Calculated properties

Crystal, Symmetry, Case, Method, Remark, ω_max(Γ) [cm^-1], expt.
orthorhombic Cu2GeS3, #36, -, GGA-PBEsol, without LO-TO splitting, 396, -
I, P2/c, +2% biaxial strain in the (001) plane, LDA, without LO-TO splitting, 153, unstrained I (Cmce): highest zone-centre phonon 189.7 cm⁻¹ (Raman spectroscopy)
monoclinic CdCa2IBr5, #8, -1.2% strain applied along the [010] axis, r2SCAN+D3(BJ), without LO-TO splitting, 240, -
tetragonal GeSi4, #119, under 1.5 GPa pressure, BLYP, without LO-TO splitting, 479, -
HP1-SiS2, -, -, rVV10, without LO-TO splitting, 569, "SiS2 (bulk chain structure of edge-sharing tetrahedra, Ibam): highest zone-centre phonon 630 cm⁻¹ (Raman)"
Ga5Al3TeSe7, P3m1, -2.25% biaxial strain in the (0001) plane, rVV10, without LO-TO splitting, 443, -
1T-TiTe2, -, [1-100]–[11-20] shear strain: +4.5%, r2SCAN+D3(BJ), without LO-TO splitting, 275, -
monoclinic InY5N6, #10, "ε_biax = +2.4% in the (010) plane, all other strains zero", GGA-PBEsol, without LO-TO splitting, 534, -
monoclinic Ca4H6BrCl, #12, "(010) biaxial strain, ε = +1.5%", GGA-PBEsol, without LO-TO splitting, 1108, -
Ba2Sr3Pd, Immm, -0.8% biaxial strain in the (001) plane, GGA-PBEsol, without LO-TO splitting, 147, -
tetragonal Al2CuNiPt2Ti2, #115, under 5 GPa pressure, PET-OMat-S (machine-learned potential), without LO-TO splitting, 333, -
SnSiO4, Cmmm, +3% shear strain between [001] and [010], GGA-PBEsol, without LO-TO splitting, 827, -